CaAl2Si2O7(OH)2·H2O (Cmcm): theory against experiment

Density. Calculations give 3.09 g/cm³ with DFT (r2SCAN). Experiment gives 3.09 g/cm³ (lawsonite).

Volume. Calculations give 8.93 Å³/atom with vdW-DF-cx, 9.24 Å³/atom with BEEF-vdW, 8.88 Å³/atom with MS2, 8.95 Å³/atom with LAK, 9.18 Å³/atom with DFT-PBE, 9.14 Å³/atom with rVV10, 8.91 Å³/atom with hybrid DFT (HSE06), 9.42 Å³/atom with vdW-DF2, 8.88 Å³/atom with DFT (r2SCAN), 8.87 Å³/atom with DFT-PBEsol, 8.57 Å³/atom with DFT (LDA), 8.8 Å³/atom with r²SCAN+D4, 8.79 Å³/atom with r²SCAN+D3 and 8.9 Å³/atom with PBE0. Measurements give 8.88 Å³/atom (295 K, diffraction), 8.88 Å³/atom (295 K, diffraction), 8.89 Å³/atom (296 K, diffraction) and 8.90 Å³/atom (diffraction).

Formation energy. Calculations give -2.338 eV/atom with revPBE+D3, -2.717 eV/atom with DFT (LDA), -2.454 eV/atom with vdW-DF-cx, -2.187 eV/atom with revPBE, -2.531 eV/atom with vdW-DF2, -2.447 eV/atom with DFT-PBEsol, -2.552 eV/atom with HSEsol, -2.564 eV/atom with DFT (r2SCAN), -2.468 eV/atom with PBE0, -2.524 eV/atom with HSE06+D3, -2.567 eV/atom with LAK, -2.588 eV/atom with r²SCANh, -2.343 eV/atom with DFT-PBE and -2.458 eV/atom with hybrid DFT (HSE06). Experiment gives -4879.1 kJ/mol for CaAl2Si2O7(OH)2(H2O), or -2.6615 eV/atom (formation enthalpy, lawsonite, single crystal), -1162.6 kcal/mol for CaAl2Si2O8(H2O)2, or -2.6534 eV/atom (formation enthalpy, lawsonite), -4858.5 kJ/mol for CaAl2Si2O8(H2O)2, or -2.6503 eV/atom (formation enthalpy, lawsonite) and -4869.1 kJ/mol for CaAl2Si2O7(OH)2(H2O), or -2.6561 eV/atom (formation enthalpy, lawsonite, 298 K).